With PBEsol, we obtain for tetragonal TiMo<sub>2</sub> (space group I4/mmm, No. 139) a mass per unit volume of 8.661 g/cm3, a mean nearest-neighbour distance of 2.679 Å, a unit-cell parameter a of 3.112 Å, a c-axis lattice parameter of 9.493 Å and an average distance from the Mo site to its 8 nearest neighbors of 2.695 Å.
In the lab, unstrained Na2S (Fm-3m) shows a density of 1.856 g/cm³ (293 K). With PBEsol, we obtain for antifluorite Na<sub>2</sub>S (space group Fm-3m, No. 225) (under biaxial strain of -1% in the (001) plane) a mass per unit volume of 1.917 g/cm3, a mean nearest-neighbour distance of 2.800 Å, a minimum distance from S to its nearest neighbors of 2.800 Å, a distance from sulfur to the furthest atom in its first coordination sphere of 2.800 Å and a strain along the (001) plane normal of 0.613 %.
Calculations on BSb (space group F-43m) with PBEsol yield a mass per unit volume of 6.143 g/cm3, a mean nearest-neighbour distance of 2.266 Å, a unit-cell parameter a of 5.234 Å and an average distance from the Sb site to its 4 nearest neighbors of 2.266 Å.
With PBEsol, we obtain for cubic MoV<sub>2</sub> (space group Fd-3m, No. 227) a mass per unit volume of 7.896 g/cm3, a mean nearest-neighbour distance of 2.591 Å, a unit-cell parameter a of 6.930 Å and an average distance from the Mo site to its 16 nearest neighbors of 2.905 Å.
Measurements on Sc (P63/mmc) find a density of 2.99 g/cm³ (α, 293 K) and a = 3.31, c = 5.25 Å (hcp (A3)). With PBEsol, we obtain for hcp Sc (space group P6<sub>3</sub>/mmc, No. 194) a mass per unit volume of 3.157 g/cm3, a mean nearest-neighbour distance of 3.168 Å, a unit-cell parameter a of 3.279 Å, a c-axis lattice parameter of 5.080 Å and an average distance from the Sc site to its 12 nearest neighbors of 3.223 Å.
Calculations on tetragonal TiRhNiAl (space group P4mm, No. 99) with PBEsol yield a mass per unit volume of 7.438 g/cm3, a mean nearest-neighbour distance of 2.553 Å, a unit-cell parameter a of 2.955 Å, a c-axis lattice parameter of 6.045 Å and an average distance from the Ni site to its 8 nearest neighbors of 2.542 Å.
With PBEsol, we obtain for trigonal W<sub>2</sub>Nb (space group P-3m1, No. 164) a mass per unit volume of 15.76 g/cm3, a mean nearest-neighbour distance of 2.756 Å, a unit-cell parameter a of 4.508 Å, a c-axis lattice parameter of 2.758 Å and an average distance from the Nb site to its 8 nearest neighbors of 2.762 Å.
With r2SCAN, we obtain for tetragonal TiAl<sub>2</sub>Ru<sub>3</sub> (space group P4/mmm, No. 123) a mass per unit volume of 8.193 g/cm3, a mean nearest-neighbour distance of 2.604 Å, a unit-cell parameter a of 3.027 Å, a c-axis lattice parameter of 8.958 Å and an average distance from the Al site to its 14 nearest neighbors of 2.777 Å.
In the lab, ScBO3 (R-3c) shows a density of 3.45 g/cm³ (calcite type) and a = 4.75, c = 15.27 Å (calcite type). Calculations on calcite-type ScBO<sub>3</sub> with PBEsol yield a mass per unit volume of 3.454 g/cm3, a mean nearest-neighbour distance of 1.531 Å, a unit-cell parameter a of 4.765 Å, a c-axis lattice parameter of 15.22 Å and an average distance from the Sc site to its 6 nearest neighbors of 2.121 Å.
With PBEsol, we obtain for CdZnSe2 (space group P3m1) a mass per unit volume of 5.522 g/cm3, a mean nearest-neighbour distance of 2.494 Å, a unit-cell parameter a of 4.128 Å, a c-axis lattice parameter of 6.840 Å and an average distance from the Cd site to its 4 nearest neighbors of 2.606 Å.
With PBEsol, we obtain for hexagonal TaVC<sub>2</sub> (space group P-6m2, No. 187) a mass per unit volume of 10.39 g/cm3, a mean nearest-neighbour distance of 2.152 Å, a unit-cell parameter a of 2.931 Å, a c-axis lattice parameter of 5.494 Å and an average distance from the V site to its 6 nearest neighbors of 2.124 Å.
Calculations on Ba2NBr (space group C2/m) with PBEsol yield a mass per unit volume of 5.430 g/cm3, a mean nearest-neighbour distance of 2.926 Å and a mean separation ⟨d⟩ between barium and its 3 closest neighbors of 2.767 Å.
When VPt3 (I4/mmm) is measured, a = 3.839, c = 7.796 Å (diffraction). Calculations on D022 VPt<sub>3</sub> (space group I4/mmm, No. 139) with PBEsol yield a mass per unit volume of 18.34 g/cm3, a mean nearest-neighbour distance of 2.718 Å, a unit-cell parameter a of 3.844 Å, a c-axis lattice parameter of 7.800 Å and an average distance from the Pt site to its 12 nearest neighbors of 2.731 Å.
With PBEsol, we obtain for tetragonal ZnCdTe<sub>2</sub> (space group P-4m2, No. 115) a mass per unit volume of 5.805 g/cm3, a mean nearest-neighbour distance of 2.685 Å, a unit-cell parameter a of 4.429 Å, a c-axis lattice parameter of 6.316 Å and an average distance from the Zn site to its 4 nearest neighbors of 2.648 Å.
Experiment gives LiGaO2 (R-3m) a = 2.911, c = 14.466 Å (powder). Experiment gives LiGaO2 (orthorhombic, Pna21) a density of 4.175 g/cm³. With PBEsol, we obtain for α-LiGaO<sub>2</sub> a mass per unit volume of 5.093 g/cm3, a mean nearest-neighbour distance of 2.038 Å, a unit-cell parameter a of 2.916 Å, a c-axis lattice parameter of 14.43 Å and an average distance from the Ga site to its 6 nearest neighbors of 2.004 Å.
With PBEsol, we obtain for hexagonal Ta<sub>2</sub>MoN<sub>3</sub> (space group P-6, No. 174) a mass per unit volume of 12.55 g/cm3, a mean nearest-neighbour distance of 2.060 Å, a unit-cell parameter a of 5.149 Å, a c-axis lattice parameter of 2.881 Å and an average distance from the Mo site to its 6 nearest neighbors of 2.146 Å.